DFT results

HfCoSi(100) surface in I4/mmm, #139, 7.4 Å thin film
functional: mBEEF
remark: doubtful: it includes the strain energy of another functional's geometry
γ_surf: 2.53 J m⁻²

Rb₂LiVF₆ in Fm3̄m, #225, Ni on the vanadium site, 1 of 4 replaced
functional: DFT (LDA)
spin polarization P close to the Fermi level: 78.49 %
total spin moment ms of the cell: 7.002 μB
largest local magnetic moment (spin contribution): 1.632 μB

Ga₂Al₂N₃P in R3m, #160
functional: HISS
calculated Eg: 0.00 eV

SrPt₂Ge(101̄0) surface in P6₃/mmc, #194, 7.5 Å thin film
functional: DFT-r2SCAN
mean distance to the closest neighbouring atom: 2.613 Å
extent of the slab's atomic coordinates along the surface normal: 5.987 Å
shortest nearest-neighbor distance: 2.446 Å

ZrAuCu in P6̄m2, #187
functional: MS1
calculated Eg: 0.00 eV

BaCa2Au2 in Cmc21, (110) surface, 8.3 Å film
functional: r2SCAN+SOC
remark: doubtful
DOS near EF (about ±0.2 eV): 0.759 states/eV per atom

Ta3Ru4Cu in Pmmm
functional: PBEsol+DMFT
maximum long-time d-shell magnetic moment in the paramagnetic phase: 0.071 μB
instantaneous d-shell moment (maximum over sites): 1.497 μB

CsHg₂GaSe₄, (001) slab, ≈9-Å-thick layer with the outermost Hg substituted by Cd, indices in the ordered crystal's lattice basis
functional: DFT-PBEsol
ionization potential (IP): 5.54 eV

Co₂NiPd₂Si₁₀ in Immm, #71
functional: revTPSS
remark: doubtful: it includes the strain energy of another functional's geometry
mixing energy relative to Co₂Ni₃Si₁₀ and Co₂Pd₃Si₁₀ in the Immm structure: 6.419 meV atom⁻¹

Nb2MoGa2 in P4/mbm
functional: PET-MAD-S 1.6 (machine-learned potential)
volume per atom: 16.2 Å³ per atom

Ga₅Al₂As₂Sb₅ in P1, #1, neutral Al monovacancy (next to 4 Sb), calculated in a cell of 28 atoms
functional: DFT-PBEsol
calculated energy separation between the highest filled and lowest empty states: 0.000 eV

RbAlC2O6 in R-3, Ge substituting for Al, 1 in 4
functional: DFT-r2SCAN
unit cell dimension a: 4.745 Å
lattice parameter c: 19.21 Å
⟨dNN⟩ (dopant site, 6-fold coordination): 2.045 Å
relative change in volume per atom: 2.506 %

Pb6S2TeSe3 in Cm
functional: vdW-DF-cx
remark: doubtful: it includes the strain energy of another functional's geometry
mixing energy relative to Pb₃STe₂ and Pb₃SSe₂ in the P3̄m1 structure: 5.748 meV atom⁻¹

Co₂Ag₃Cu(112̄0) surface in P3m1, #156, 4.0 Å thin film
functional: HSE12s
remark: doubtful: the cells may be in different spin or electronic states, so their differences needn't come from the stated change
magnetic moment per atom: 0.75 μB per atom

Ca₃Cu₆As₃Sb₂P in P31m, #157
functional: DFT-PBEsol
volume per atom: 19.5 Å³ per atom

RhAuIn₄(101) surface in P4/mmm, #123, 11.1 Å thin film
functional: DFT-r2SCAN
γ_surf: 0.82 J m⁻²

K3Au3As2 in R-3m
functional: PET-OMat-S (machine-learned potential)
volume per atom: 29.3 Å³ per atom

HPbOI(010) surface in Pnma, #62, 10.4 Å thin film
functional: DFT-PBEsol
calculated Eg: 2.79 eV

La₂CoPt₃Ge₄ in C222, #21, Rh on the Pt site (4-fold site), 1 of 9 replaced
functional: DFT-PBEsol
substitution energy E_sub: 0.15 eV

Ca₂LaCu₄Si₄ in Immm, #71
functional: DFT-PBEsol
DOS near EF (about ±0.4 eV): 0.456 states/eV per atom

BaAuCu in P6̄m2, #187
functional: DFT-r2SCAN
remark: doubtful
DOS near EF (about ±0.4 eV): 0.388 states/eV per atom

cobalt metal in P6/mmm, #191
functional: DFT-HSE06
calculated Eg: 0.00 eV
expt.: Co (P63/mmc): band gap = 0 eV (a metal, no gap)

Y8Ge5Te in I-4, neutral Te interstitial, 28-atom cell, from the pure elements
functional: DFT-HSE06
remark: doubtful: it includes the strain energy of another functional's geometry
energy of formation: 0.65 eV

Hf₄Cr₂CN₅ in P3̄m1, #164, neutral C interstitial, 48-atom supercell, elemental reference states
functional: DFT (LDA)
remark: doubtful: it includes the strain energy of another functional's geometry
energy of formation: 1.90 eV

europium(101̄0) surface in P6₃/mmc, #194, 9.9 Å thin film
functional: DFT-PBEsol
magnetic moment per atom: 7.67 μB per atom

Y₈Sn₅Bi in I4̄, #82, neutral Sn monovacancy (site 2 of 2), 28-atom supercell, elemental reference states
functional: DFT (LDA)
remark: doubtful: it includes the strain energy of another functional's geometry
energy of formation: 3.62 eV

TiRhAs in Pnma, #62, Hf on the Ti site, 1 of 8 replaced
functional: WC
remark: doubtful: the average over energy may be far from the value at the Fermi level itself, and can even change the other way
DOS near EF (about ±0.4 eV): 0.459 states/eV per atom

Al₄GaP₃As₂ in Cm, #8
functional: DFT-HSE06
calculated maximum gap around the Fermi energy: 1.936 eV
calculated energy separation between the highest filled and lowest empty states: 1.936 eV

CaYIr(110) surface in F4̄3m, #216, 11.9 Å thin film
functional: DFT-r2SCAN
electron work function: 3.04 eV

cubic zinc(II) sulfide, Rh on the Zn site, 3.7% Rh-doped
functional: HISS
calculated maximum gap around the Fermi energy: 2.740 eV
calculated energy separation between the highest filled and lowest empty states: 2.740 eV
total spin moment ms of the cell: 3 μB
largest local magnetic moment (spin contribution): 1.941 μB
expt.: undoped ZnS (sphalerite, F-43m): band gap = 3.6 eV (at Γ)

TiTe₄, (110) slab, with a thickness of about 14 Å
functional: DFT-PBEsol
DOS near EF (about ±0.2 eV): 0.288 states/eV per atom

zirconium fluoride in Ccce, #68, ultrathin sheet, 2 layers thick
functional: AM05
EA: 4.22 eV